First-principles data

Formula  Space group  System  Method  Remark  Result  experiment
MgGeS2  R-3m  -  GGA-PBEsol  -  bulk modulus 76 GPa  -
KBrF2  P63/mmc  -  HSE06  -  calculated smallest direct gap 4.335 eV  -
Ag2PdI6  P-31m  -  vdW-DF3-opt1  -  formation energy -0.43 eV per atom  -
AlInAu2Pt2Ti2  P-4m2  constrained to the Ti2Pt2Cu2InAl lattice  HSE06  -  calculated band gap 0.00 eV  -
OsHCl6  C2/m  P = 2 GPa  r²SCAN+D3(BJ)  doubtful: differences from other cells or methods may come from unequal k-meshes, smearings or other settings  largest spin moment on one atom 1.605 μB  -
CdLaIn4  P4/mmm  -  r²SCAN  -  calculated band gap 0.00 eV  -
Cs2Sr2PBi  P4mm  -  GGA-PBEsol  doubtful  mean electronic relative permittivity 6.713; long-wavelength refractive index (mean over directions) 2.591  -
PtNiPd4Ru2Ge4  I-42m  -  GGA-PBEsol  -  volume 14.8 Å³ per atom  -
Zn3Be3S5Se  P3m1  -  GGA-PBEsol  -  static dielectric constant 8.5  -
Zr2Rh  I4/mcm  -  GGA-PBEsol  -  volume 19.2 Å³ per atom  -
Ga2CS  I-42d  biaxially strained by -1.2% in the (100) plane  HSEsol  -  calculated smallest direct gap 2.337 eV  -
NaLi2MoF6  R-3  -  HSE06  -  lattice constant a 5.318 Å; lattice constant c 14.91 Å; density 3.366 g/cm³; mean distance to the nearest neighbour 1.934 Å; shortest distance from F to its first shell of neighbours 1.874 Å; longest distance from F to its first shell of neighbours 2.408 Å  -
Sn3Mn4Sr4Ge  I4mm  -  MACE-MPA-0 (machine-learned potential)  not the ground state; without LO-TO splitting  highest zone-center phonon frequency 183 cm⁻¹  -
K2PtF6  Fm-3m  -  vdW-DF2  without LO-TO splitting  highest zone-center phonon frequency 531 cm⁻¹  -
Ga2MgGeN4  Pm  -  SevenNet-0 (machine-learned potential)  -  shear modulus (Hill average) 80.00 GPa; Young's modulus (Hill average) 206.0 GPa; Poisson's ratio (Hill average) 0.287; longitudinal speed of sound in a polycrystal 7.253 km/s; transverse speed of sound in a polycrystal 3.962 km/s; elastic Debye temperature 576.0 K  -
ZrLi2Na2O4  C2/m  -  LDA  -  mean electron effective mass 0.62 electron masses  -
Sr2Ca2Pb2P2BiSb  Cm  -  GGA-PBEsol  -  volume 31.5 Å³ per atom  -
barium yttrium oxide  Fd-3m  -  r²SCAN+D3(BJ)-ATM  -  static dielectric constant 14.5  -
Pb2ZrTiO6  Cm  -  r²SCAN  -  volume 13.8 Å³ per atom  -
InSiS3  P-31m  -  LDA  -  calculated band gap 1.10 eV  -
Ga2In3P3Sb2  R3m  +1% axial strain in the [1-100] direction  r²SCAN  -  mean transverse strain -0.240 %  -
Bi2Ca2Sr3O2  P-4m2  -  HSE06  -  density 5.409 g/cm³; mean distance to the nearest neighbour 2.673 Å; lattice constant a 4.960 Å; lattice constant c 9.895 Å; mean distance from Sr to its 2 nearest neighbours 2.477 Å; mean distance from Ca to its 2 nearest neighbours 2.506 Å  -
CsSeO4  P-1  -  r²SCAN  -  elastic Debye temperature 177.8 K  -
TaLaCaSrO6  Cm  -  SevenNet-0 (machine-learned potential)  -  bulk modulus 121 GPa  -
CuRhHf4  P4/mmm  constrained to the Hf4RhAu lattice  r²SCAN  -  density of states within about 0.2 eV of the Fermi level 0.584 states/eV per atom; Drude plasma energy (mean over directions) 3.696 eV; Drude plasma energy (in the basal plane) 4.153 eV; Drude plasma energy (along c) 2.547 eV; resistivity times mean free path, ρλ (mean over directions) 15.96 10⁻¹⁶ Ω m²; resistivity times mean free path, ρλ (in the basal plane) 12.69 10⁻¹⁶ Ω m²  -
AlRhTa  Imma  -  r²SCAN  -  formation energy -0.61 eV per atom  -
YNiGa2  R-3m  on the lattice of YNiSi2  HSE06  -  density of states within about 0.2 eV of the Fermi level 0.342 states/eV per atom; mean Fermi velocity 6.437 10⁵ m/s  -
AlY2N3  Immm  -  GGA-PBEsol  without LO-TO splitting  highest zone-center phonon frequency 582 cm⁻¹  -
Ir2Rh  I4/mmm  -  r²SCAN+rVV10  -  density of states within about 0.2 eV of the Fermi level 0.948 states/eV per atom; mean Fermi velocity 6.394 10⁵ m/s  -
rhombohedral graphite (C)  R-3m  at 4 GPa  r²SCAN+rVV10  -  volume 8.1 Å³ per atom  C (R-3m) at ambient pressure: volume 8.74 Å³/atom (diffraction)
TiCu2Au2S4  I-42m  -  PET-MAD-S 1.6 (machine-learned potential)  -  formation energy -0.55 eV per atom  -
Li2Ni3Ba  P6/mmm  -  MACE-MPA-0 (machine-learned potential)  -  elastic constant C44 15.95 GPa; Poisson's ratio (Hill average) 0.326; longitudinal speed of sound in a polycrystal 4.021 km/s; transverse speed of sound in a polycrystal 2.045 km/s; elastic Debye temperature 266.6 K  -